crystal & space group & system & theory & result & lab value \\
\hline
Ca2CoNi3P4 & P-4m2 & - & DFT (PBEsol) & lattice constant a 3.883 Å; lattice parameter c 9.240 Å; crystal density 5.233 g/cm³; average nearest-neighbor distance ⟨d$_{NN}$⟩ 2.405 Å & - \\
Cd2Zn3S3Se2 & R3m & +2.4% uniaxial strain along [0001] & DFT (PBEsol) & lattice constant a 3.966 Å; lattice parameter c 50.44 Å; crystal density 4.894 g/cm³; average nearest-neighbor distance ⟨d$_{NN}$⟩ 2.403 Å; min. Zn–1NN distance 2.327 Å; distance from Zn to its farthest first-shell neighbor 2.463 Å & - \\
KZn4P3 & R-3m & - & DFT (PBEsol) & lattice constant a 3.994 Å; lattice parameter c 33.80 Å; crystal density 4.199 g/cm³; average nearest-neighbor distance ⟨d$_{NN}$⟩ 2.478 Å & a = 4.045, c = 34.184 Å (200 K, diffraction) \\
TaTiCo3Cu & R3m & +2.4% uniaxial strain along [0001] & r2SCAN meta-GGA & lattice constant a 4.732 Å; lattice parameter c 11.60 Å; crystal density 10.39 g/cm³; average nearest-neighbor distance ⟨d$_{NN}$⟩ 2.492 Å; min. Co–1NN distance 2.362 Å; distance from Co to its farthest first-shell neighbor 2.372 Å & - \\
Be2SnPbSb4 & I-4 & - & r2SCAN meta-GGA & lattice constant a 6.120 Å; lattice parameter c 12.31 Å; crystal density 5.984 g/cm³; average nearest-neighbor distance ⟨d$_{NN}$⟩ 2.568 Å & - \\
delafossite ScCuO$_2$ & R-3m, No. 166 & - & HSE06 hybrid DFT & lattice constant a 3.229 Å; lattice parameter c 17.11 Å; crystal density 4.532 g/cm³; average nearest-neighbor distance ⟨d$_{NN}$⟩ 1.908 Å; min. O–1NN distance 1.837 Å; distance from O to its farthest first-shell neighbor 1.837 Å & a = 3.216, c = 17.089 Å (diffraction) \\
Rb$_2$AgNiF$_6$ & Fm-3m, No. 225 & - & r2SCAN meta-GGA & lattice constant a 8.410 Å; crystal density 5.041 g/cm³; average nearest-neighbor distance ⟨d$_{NN}$⟩ 2.180 Å & - \\
In$_2$HfBr$_2$I$_4$ & C2/m, No. 12 & +3% biaxial strain in the (100) plane & HSE06 hybrid DFT & lattice constant a 13.43 Å; b lattice parameter 8.397 Å; lattice parameter c 8.400 Å; crystal density 4.758 g/cm³; average nearest-neighbor distance ⟨d$_{NN}$⟩ 2.893 Å; min. Hf–1NN distance 2.552 Å & - \\
CuSO$_4$ & C2/c, No. 15 & - & DFT (PBEsol) & lattice constant a 7.581 Å; b lattice parameter 5.583 Å; lattice parameter c 7.451 Å; crystal density 3.392 g/cm³; average nearest-neighbor distance ⟨d$_{NN}$⟩ 1.563 Å; conventional unit cell angle β 97.72 ° & CuSO4 (chalcocyanite, Pnma): density = 3.89 g/cm³ (calculated from the cell, X-ray cell) \\
Hf6NO & P-3 & -1% biaxial strain in the (0001) plane & r2SCAN meta-GGA & lattice constant a 5.508 Å; lattice parameter c 15.55 Å; crystal density 13.43 g/cm³; average nearest-neighbor distance ⟨d$_{NN}$⟩ 2.223 Å; min. N–1NN distance 2.211 Å; distance from N to its farthest first-shell neighbor 2.230 Å & - \\
Ta$_2$Nb$_2$CN$_3$ & Cm, No. 8 & -3% uniaxial strain along [100] & r2SCAN meta-GGA & lattice constant a 11.86 Å; b lattice parameter 3.016 Å; lattice parameter c 5.185 Å; crystal density 11.79 g/cm³; average nearest-neighbor distance ⟨d$_{NN}$⟩ 2.163 Å; min. Ta–1NN distance 2.149 Å & - \\
GdOH & R-3m & - & DFT (PBEsol) & lattice constant a 3.796 Å; lattice parameter c 18.68 Å; crystal density 7.448 g/cm³; average nearest-neighbor distance ⟨d$_{NN}$⟩ 2.285 Å; min. O–1NN distance 2.261 Å; distance from O to its farthest first-shell neighbor 2.335 Å & - \\
YNiCuZn & R3m & +1% uniaxial strain along [11-20] & r2SCAN meta-GGA & lattice constant a 4.158 Å; lattice parameter c 13.48 Å; crystal density 6.778 g/cm³; average nearest-neighbor distance ⟨d$_{NN}$⟩ 2.515 Å; min. Ni–1NN distance 2.427 Å; distance from Ni to its farthest first-shell neighbor 2.993 Å & - \\
RhC6N6H3 & P-31m & - & HSE06 hybrid DFT & lattice constant a 6.714 Å; lattice parameter c 5.661 Å; crystal density 1.969 g/cm³; average nearest-neighbor distance ⟨d$_{NN}$⟩ 1.223 Å; min. C–1NN distance 1.149 Å; distance from C to its farthest first-shell neighbor 1.149 Å & a = 6.56, c = 5.89 Å (trigonal) \\
BaEu$_2$Cu$_6$Al$_3$ & C2/m, No. 12 & +3.6% biaxial strain in the (010) plane & DFT (PBEsol) & lattice constant a 7.633 Å; b lattice parameter 12.51 Å; lattice parameter c 5.919 Å; crystal density 5.884 g/cm³; average nearest-neighbor distance ⟨d$_{NN}$⟩ 2.602 Å; min. Cu–1NN distance 2.457 Å & - \\
WSb$_2$ & I4/mcm, No. 140 & - & r2SCAN meta-GGA & lattice constant a 6.609 Å; lattice parameter c 5.759 Å; crystal density 11.28 g/cm³; average nearest-neighbor distance ⟨d$_{NN}$⟩ 2.882 Å & - \\